Calculations on the (001) surface of AuTeI (space group P21/c) (14.3 Å film) with r²SCAN yield an E_vac − E_CBM of 5.01 eV. Calculations on the t-zirconia(100) surface (t_film = 10.8 Å) with PBEsol yield an E_vac − E_CBM of 2.37 eV. As measured, ZrO2 (phase not stated) has an electron affinity of 2.5 eV. With r²SCAN+rVV10, we obtain for a sheet of Ge2Sc2Se5 (space group P-3m1) (1 layer) an E_vac − E_CBM of 4.91 eV. Calculations on the ScInAlN3(010) surface (space group Imm2, No. 44) (t_film = 4.5 Å) with PBEsol yield an E_vac − E_CBM of 3.03 eV. Calculations on the Al2AsP(11-20) surface (space group P3m1, No. 156) (t_film = 5.9 Å) with LAK yield an E_vac − E_CBM of 4.32 eV. With LDA, we obtain for the (010) surface of demicheleite-(I) (bismuth sulfoiodide) (t_film = 8.3 Å) an E_vac − E_CBM of 4.38 eV. Experiment gives BiSI (Pnma) an electron affinity of 4.3 eV (film, nanostructure, UPS ionisation energy minus optical gap). Calculations on the MgZnSe2(11-20) surface (space group R3m, No. 160) (t_film = 4.1 Å) with LDA yield an E_vac − E_CBM of 3.60 eV. Calculations on a sheet of Bi2S3 (bismuth sulfide) (space group R-3m, No. 166) (number of layers: 1) with r²SCAN+rVV10 yield an E_vac − E_CBM of 5.25 eV. Calculations on a sheet of Ge4H with PBEsol yield an E_vac − E_CBM of 4.34 eV. With HSE06@PBE, we obtain for a sheet of B2O3 (space group R-3c) (1 layer) an E_vac − E_CBM of 1.07 eV. With PBE, we obtain for the (110) surface of ScAlN2 (space group P4/mmm) (6.5 Å film) an E_vac − E_CBM of 2.43 eV. With PBE, we obtain for the AlNO4(100) surface (space group I-4, No. 82) (t_film = 6.9 Å) an E_vac − E_CBM of 4.62 eV. Calculations on a (001) film of ZnF2 (zinc fluoride) (thickness ~8 Å, Mg replacing the outermost Zn atoms) with LDA yield an E_vac − E_CBM of 3.42 eV. With HSE06@PBE, we obtain for the SiSn(11-20) surface (space group P6_3mc, No. 186) (4.2 Å film with H-terminated surfaces) an E_vac − E_CBM of 2.45 eV. Calculations on the GeSi3(11-20) surface (space group R3m, No. 160) (3.9 Å film with H-terminated surfaces) with PBEsol yield an E_vac − E_CBM of 2.97 eV. Calculations on the monoclinic zinc tungstate(001) surface (t_film = 10.0 Å) with PBE yield an E_vac − E_CBM of 4.52 eV. With LDA, we obtain for the alpha-cristobalite silica(100) surface (space group P4_12_12, No. 92) (t_film = 7.4 Å) an E_vac − E_CBM of 2.63 eV. Experiment gives SiO2 (phase not stated) an electron affinity of 0.9 eV. Calculations on the AlB2P3(110) surface (space group Cmc2_1, No. 36) (t_film = 10.3 Å) with LDA yield an E_vac − E_CBM of 4.36 eV. Calculations on a sheet of SiGe3H with LDA yield an E_vac − E_CBM of 4.19 eV. With PBE, we obtain for the rutile germanium dioxide(100) surface (space group P4_2/mnm, No. 136) (t_film = 11.2 Å) an E_vac − E_CBM of 6.45 eV. Calculations on the zinc-blende boron phosphide(110) surface (t_film = 7.9 Å) with LDA yield an E_vac − E_CBM of 5.44 eV. With r²SCAN, we obtain for the SnSi3(11-20) surface (space group P3m1, No. 156) (6.0 Å film with H-terminated surfaces) an E_vac − E_CBM of 2.95 eV. Calculations on the CuPt-type InAlP2(11-20) surface (t_film = 4.0 Å) with LDA yield an E_vac − E_CBM of 3.80 eV. Calculations on the (110) surface of antifluorite Li2Se (space group Fm-3m) (8.5 Å film) with MS2 yield an E_vac − E_CBM of 1.74 eV. With PBE+D3(BJ), we obtain for a sheet of 2H epsilon-gallium selenide (thickness of 4 layers) an E_vac − E_CBM of 4.07 eV. In the lab, GaSe (phase not stated) shows an electron affinity of 3.35 eV. With HSE06@PBE, we obtain for the MgCdS2(11-20) surface (space group P3m1, No. 156) (t_film = 12.2 Å) an E_vac − E_CBM of 3.65 eV. With PBEsol+D3(BJ), we obtain for the layered hexagonal aluminum nitride(10-10) surface (t_film = 11.4 Å) an E_vac − E_CBM of 2.79 eV. Measurements on AlN (wurtzite, P63mc) find an electron affinity of 1.9 eV (298 K). With HSE06, we obtain for the (100) surface of In2AlAs3 (space group Imm2) (8.4 Å film) an E_vac − E_CBM of 3.63 eV. With HSEsol, we obtain for a sheet of BiSbSeTe2 an E_vac − E_CBM of 4.43 eV. With HSE06, we obtain for the hexagonal sodium bismuthide(0001) surface (space group P6_3/mmc, No. 194) (t_film = 14.4 Å) an E_vac − E_CBM of 2.65 eV. With r²SCAN, we obtain for the GeSiO4(010) surface (space group P2_12_12, No. 18) (t_film = 9.4 Å) an E_vac − E_CBM of 4.14 eV. With r²SCAN+D3(BJ), we obtain for a sheet of Sb6SSe2Te6 (space group Cm, No. 8) (number of layers: 1) (remark: doubtful) an E_vac − E_CBM of 4.05 eV.